Simulation summary

Cs2ZnF4 (I4/mmm) was studied in r²SCAN+rVV10, where its volume equals 18.3 Å^3/atom.

Within HSE06 hybrid DFT, rhombohedral RbK3TiS4 (R3m, No. 160) is found to have a volume of 40.4 Å^3/atom.

orthorhombic Ra2SrI6 (Immm, No. 71) was studied in r²SCAN+rVV10, where its volume equals 47.2 Å^3/atom.

TbFeN2 (P4/mmm) was studied in r2SCAN meta-GGA, where its volume equals 11.8 Å^3/atom.

tetragonal Nb2Au (P4/nmm, No. 129) was studied in DFT (PBEsol), where its volume equals 17.4 Å^3/atom.

Within r2SCAN meta-GGA, rhombohedral Pd4ZnAl3 (R-3m, No. 166) is found to have a volume of 14.1 Å^3/atom.

orthorhombic TlHgBr3 (Pnma, No. 62) was studied in r²SCAN+rVV10, where its volume equals 30.6 Å^3/atom.

orthorhombic PbGeS3 (Cmc21, No. 36) was studied in r²SCAN+rVV10, where its volume equals 25.5 Å^3/atom.

Within r2SCAN meta-GGA, monoclinic lanthanum tantalate (C2/c, No. 15) is found to have a volume of 13.8 Å^3/atom. When LaTaO4 (Cmc21) is measured, the volume is 13.63 Å³/atom (diffraction).

BaSrB4C4 (I422) was studied in r2SCAN meta-GGA, where its volume equals 12.7 Å^3/atom.

Within r2SCAN meta-GGA, monoclinic lithium metathiogermanate (C2/m, No. 12) is found to have a volume of 16.5 Å^3/atom.

Within r²SCAN+rVV10, Ra2LaI2Br5 (P21/m) is found to have a volume of 36.5 Å^3/atom.

Pb2SnBrF5 (Cm) was studied in r²SCAN+rVV10, where its volume equals 17.9 Å^3/atom.

orthorhombic Tl3SeCl (Cmcm, No. 63) was studied in r²SCAN+rVV10, where its volume equals 32.3 Å^3/atom.

ScZrB2 (R3m) was studied in r2SCAN meta-GGA, where its volume equals 13.8 Å^3/atom.

tetragonal TlPbSe2 (P4/mmm, No. 123) was studied in r2SCAN meta-GGA, where its volume equals 28.5 Å^3/atom.

β-USi2 (P6/mmm) was studied in r2SCAN meta-GGA, where its volume equals 18.4 Å^3/atom. When USi2 (P6/mmm) is measured, the volume is 20.08 Å³/atom (diffraction).

rhombohedral ordered ScMg1.5Cd1.5 (R3m, No. 160) was studied in DFT (PBEsol), where its volume equals 20.6 Å^3/atom.

cubic AgTe3 (Im-3m, No. 229) was studied in r2SCAN meta-GGA, where its volume equals 28.6 Å^3/atom. Experiment gives AgTe3 (R3m) a volume of 28.44 Å³/atom (diffraction).

monoclinic K3PdF5 (C2/m, No. 12) was studied in r²SCAN+rVV10, where its volume equals 17.8 Å^3/atom.

Within DFT (PBE), hexagonal LiCu2Be3 (P6/mmm, No. 191) is found to have a volume of 11.0 Å^3/atom.

orthorhombic zinc metavanadate (Pbcn, No. 60) was studied in r2SCAN meta-GGA, where its volume equals 10.0 Å^3/atom. Experimentally, ZnV2O6 (C2) has a volume of 11.07 Å³/atom (diffraction).

Within rev-vdW-DF2, rhombohedral GeSbTe (R-3m, No. 166) is found to have a volume of 30.2 Å^3/atom.

Within r²SCAN+rVV10, monoclinic Cs2Si2Se5 (C2/c, No. 15) is found to have a volume of 33.0 Å^3/atom.

InSbTe2 (I41/amd) was studied in r2SCAN meta-GGA, where its volume equals 31.4 Å^3/atom.

tetragonal Mn3AgAu (I4mm, No. 107) was studied in r2SCAN meta-GGA, where its volume equals 16.0 Å^3/atom.

Within HSE06 hybrid DFT, trigonal ordered K1.5Na0.5S2O3 (P-3m1, No. 164) is found to have a volume of 20.4 Å^3/atom.

tetragonal ordered ScHf0.5Zr0.5Sb (P-4m2, No. 115) was studied in r2SCAN meta-GGA, where its volume equals 23.0 Å^3/atom.

In3AsSe3 (P63mc) was studied in r²SCAN+rVV10, where its volume equals 28.9 Å^3/atom.

orthorhombic Na4Mg4Bi3Sb (Pmc21, No. 26) was studied in r²SCAN+rVV10, where its volume equals 27.1 Å^3/atom.

Within r2SCAN meta-GGA, orthorhombic MgNiB (Pnma, No. 62) is found to have a volume of 11.6 Å^3/atom.

Within r2SCAN meta-GGA, rhombohedral CaTh2Cu2P4 (R-3m, No. 166) is found to have a volume of 21.4 Å^3/atom.